DFT results

Calculations on Mg$_2$NbO$_3$ (P$\bar{3}$m1) with rSCAN yield a volume of 9.6 Å³ per atom.
Calculations on Au$_6$GaZn (P$\bar{6}$m2) with PET-OMAD-S (machine-learned potential) yield a lowest optical phonon at the zone centre (negative if imaginary) of 23.00 cm⁻¹.
Calculations on C$_8$H$_{26}$Al$_2$N$_4$ (P$\bar{1}$) with HSE06 (remark: doubtful: it includes the strain energy of another functional's geometry) yield an energy of formation of -0.23 eV per atom.
Calculations on AlBN$_2$ (Pca2$_1$) with r2SCAN yield a calculated band gap of 5.29 eV.
With PET-OMat-S (machine-learned potential), we obtain for Co$_2$GaV (Fm$\bar{3}$m) a volume of 12.0 Å³ per atom. Experiment gives it a volume of 12.08 Å³/atom (diffraction).
With r2SCAN, we obtain for α-zinc pyrovanadate (C2/c) a volume of 13.2 Å³ per atom. Measurements on Zn2V2O7 (C2/m) find a volume of 12.71 Å³/atom (diffraction).
With MVS, we obtain for Heusler AlCo$_2$Ta (+1% (001) biaxial strain) a density of states within about 0.2 eV of the Fermi level of 0.209 states/eV per atom, a mean Fermi velocity of 4.456 10⁵ m/s, a spin polarisation near the Fermi level of 98.28 % and a largest spin moment on one atom of 1.189 μB. Experiment gives unstrained AlCo2Ta (Fm-3m) an ordered moment of 0.75 μB (for Co).
Calculations on Ga2SeS (Cm) with PET-OMat-S+D3(BJ) (machine-learned potential) (remark: doubtful: it relaxed to a cell whose proportions differ from the given one's by over 8%) yield a volume of 22.7 Å³ per atom.